Simulation summary

According to r²SCAN, Ga3O3N (R-3m) has an average volume per atom of 10.2 Å3/atom.

According to r²SCAN, rhombohedral LuCa2SbO6 (R-3) has an average volume per atom of 13.1 Å3/atom.

At the r²SCAN level, monoclinic Ba2GeP2 (P21/c) shows an average volume per atom of 30.0 Å3/atom.

At the r²SCAN level, MgZnSnO4 (P4322) shows an average volume per atom of 11.4 Å3/atom.

At the r²SCAN level, cubic HfTe2 (Fd-3m) shows an average volume per atom of 32.0 Å3/atom.

At the r²SCAN level, orthorhombic Pd2MgSi (Cmcm) shows an average volume per atom of 15.3 Å3/atom.

According to r²SCAN+rVV10, Li2CdGeO4 (Pmn21) has an average volume per atom of 11.4 Å3/atom. As measured, it has a volume of 11.65 Å³/atom (diffraction).

According to rev-vdW-DF2, rhombohedral InBi3Te6 (R3m) has an average volume per atom of 33.9 Å3/atom.

At the r²SCAN level, rhombohedral CoFe6Mn (R-3m) shows an average volume per atom of 12.0 Å3/atom.

At the r²SCAN+rVV10 level, YIn7Se20 (Cm) shows an average volume per atom of 27.9 Å3/atom.

According to HSE, monoclinic Zr8MnGe7O32 (C2) has an average volume per atom of 10.4 Å3/atom.

At the r²SCAN level, Tb2PdAl4Ge2 (I4/mmm) shows an average volume per atom of 19.2 Å3/atom.

At the r²SCAN level, SrAg2In3 (P6/mmm) shows an average volume per atom of 24.6 Å3/atom.

At the r²SCAN level, rhombohedral GaInO3 (R-3) shows an average volume per atom of 11.1 Å3/atom. In experiments on GaInO3 (P63/mmc), the volume is 11.42 Å³/atom (diffraction).

According to r²SCAN, hexagonal AlMn3Nb2 (P63/mmc) has an average volume per atom of 14.8 Å3/atom.

At the r²SCAN level, L12 PbPt3 (Pm-3m) shows an average volume per atom of 17.1 Å3/atom. When it is measured, the volume is 16.71 Å³/atom (diffraction).

At the r²SCAN level, Ba4Cu (Cmce) (no spin) shows an average volume per atom of 55.3 Å3/atom.

At the r²SCAN+rVV10 level, tetragonal Y4PbTe3 (I4/mmm) shows an average volume per atom of 29.4 Å3/atom.

At the r²SCAN level, monoclinic TiSrGeO5 (P21/c) shows an average volume per atom of 12.8 Å3/atom. In the lab, it shows a volume of 12.75 Å³/atom (diffraction).

According to r²SCAN+U, Li6Mn2O7 (C2/c) has an average volume per atom of 8.4 Å3/atom.

At the r²SCAN+rVV10 level, tetragonal BiIn2S (I41/amd) shows an average volume per atom of 26.1 Å3/atom.

At the r²SCAN level, tetragonal In2Pd5Tb (I4/mmm) shows an average volume per atom of 17.4 Å3/atom.

According to r²SCAN, orthorhombic MgGe2O5 (Cmcm) has an average volume per atom of 10.6 Å3/atom.

At the r²SCAN level, tetragonal GaCo4Ti3 (P4/mmm) shows an average volume per atom of 12.8 Å3/atom.

At the r²SCAN level, Mg16Hf7TaO32 (C2/m) shows an average volume per atom of 12.7 Å3/atom.

According to r²SCAN, orthorhombic Sr2SiO4 (Pnma) has an average volume per atom of 16.0 Å3/atom.

At the r²SCAN level, hexagonal Al3BC (P63/mmc) shows an average volume per atom of 12.1 Å3/atom.

According to r²SCAN, orthorhombic PdZrSi (Pnma) (NSP calculation) has an average volume per atom of 16.4 Å3/atom.

According to r²SCAN+rVV10, tetragonal FeTe (I-4m2) has an average volume per atom of 27.6 Å3/atom. As measured, FeTe (P63/mmc) has a volume of 17.67 Å³/atom (diffraction).

According to r²SCAN, MoPt3Si4 (Pnma) has an average volume per atom of 14.8 Å3/atom. As measured, MoPt3Si4 (Pnma) has a volume of 14.63 Å³/atom (293 K, diffraction).

At the r²SCAN+rVV10 level, famatinite Cu3SbS4 shows an average volume per atom of 19.1 Å3/atom. In experiments on it, the volume is 19.55 Å³/atom (diffraction).

According to r²SCAN, orthorhombic Co3B (Pnma) has an average volume per atom of 9.2 Å3/atom. When Co3B (Pnma) is measured, the volume is 9.54 Å³/atom (diffraction).